First-principles data

1. W2Mo2S7Se (Cm), -0.5% uniaxial strain parallel to [001]: PBE+D3(BJ) length of lattice vector a 25.00 angstrom, lattice parameter b 3.171 angstrom, c lattice constant 5.455 angstrom, calculated density 6.789 g/cm^3, average distance from each atom to its closest neighbor 2.409 angstrom, minimum distance from S to its nearest neighbors 2.391 angstrom
2. PtNiGeSi (Pmn2_1): GGA-PBEsol length of lattice vector a 3.494 angstrom, lattice parameter b 5.515 angstrom, c lattice constant 5.849 angstrom, calculated density 10.45 g/cm^3, average distance from each atom to its closest neighbor 2.399 angstrom
3. NbFeCo3Cu3 (P-4m2): GGA-PBEsol length of lattice vector a 3.578 angstrom, c lattice constant 7.204 angstrom, calculated density 9.296 g/cm^3, average distance from each atom to its closest neighbor 2.497 angstrom, minimum distance from Nb to its nearest neighbors 2.530 angstrom, maximum first-shell bond length around niobium 2.599 angstrom
4. Ti2CO2 (I-4m2), at p = 6 GPa: GGA-PBEsol length of lattice vector a 3.247 angstrom, c lattice constant 10.91 angstrom, calculated density 4.036 g/cm^3, average distance from each atom to its closest neighbor 1.866 angstrom, minimum distance from C to its nearest neighbors 2.018 angstrom, maximum first-shell bond length around carbon 2.018 angstrom
5. Co3O4 (Fd-3m), at p = 3 GPa: GGA-PBE length of lattice vector a 8.057 angstrom, calculated density 6.117 g/cm^3, average distance from each atom to its closest neighbor 1.918 angstrom, minimum distance from Co to its nearest neighbors 1.918 angstrom, maximum first-shell bond length around cobalt 1.919 angstrom, relative volume variation -1.382 %; vs experimental value: Co3O4 (Fd-3m) at ambient pressure: a = 8.07 Å (powder XRD); Co3O4 (cubic, Fd-3m) at ambient pressure: density 6.07 g/cm³ (298 K)
6. Mg2SSe (P-4m2), -0.8% uniaxial strain parallel to [001]: GGA-PBEsol length of lattice vector a 4.112 angstrom, c lattice constant 5.736 angstrom, calculated density 2.733 g/cm^3, average distance from each atom to its closest neighbor 2.485 angstrom, minimum distance from Se to its nearest neighbors 2.552 angstrom, maximum first-shell bond length around selenium 2.552 angstrom
7. Li2HOI (Pnma): GGA-PBEsol length of lattice vector a 10.41 angstrom, lattice parameter b 5.556 angstrom, c lattice constant 6.475 angstrom, calculated density 2.800 g/cm^3, average distance from each atom to its closest neighbor 1.680 angstrom; vs experimental value: a = 10.339, b = 5.567, c = 6.643 Å (diffraction, on the paper's own axes)
8. Sr4MgV3O12 (P1): PBE+U length of lattice vector a 6.812 angstrom, lattice parameter b 6.815 angstrom, c lattice constant 6.815 angstrom
9. CoNi4Si10 (C2/m), under biaxial strain of +0.5% in the (001) plane: GGA-PBEsol length of lattice vector a 12.65 angstrom, lattice parameter b 3.821 angstrom, c lattice constant 9.271 angstrom, calculated density 4.930 g/cm^3, average distance from each atom to its closest neighbor 2.311 angstrom, minimum distance from Ni to its nearest neighbors 2.317 angstrom
10. SrAgSF (P4/nmm): r2SCAN meta-GGA length of lattice vector a 4.070 angstrom, c lattice constant 9.110 angstrom, calculated density 5.425 g/cm^3, average distance from each atom to its closest neighbor 2.585 angstrom; vs experimental value: a = 4.059 Å
11. bazirite (BaZrSi3O9): GGA-PBE length of lattice vector a 6.847 angstrom, c lattice constant 10.14 angstrom, calculated density 3.684 g/cm^3, average distance from each atom to its closest neighbor 1.751 angstrom, minimum distance from O to its nearest neighbors 1.626 angstrom, maximum first-shell bond length around oxygen 1.659 angstrom; vs experimental value: a = 6.755, c = 9.98 Å (bazirite, synthetic), density 3.82 g/cm³ (bazirite, given as specific gravity)
12. In2Ga2AlAs5 (R3m): GGA-PBEsol length of lattice vector a 4.128 angstrom, c lattice constant 50.64 angstrom, calculated density 5.136 g/cm^3, average distance from each atom to its closest neighbor 2.487 angstrom, minimum distance from As to its nearest neighbors 2.443 angstrom, maximum first-shell bond length around arsenic 2.636 angstrom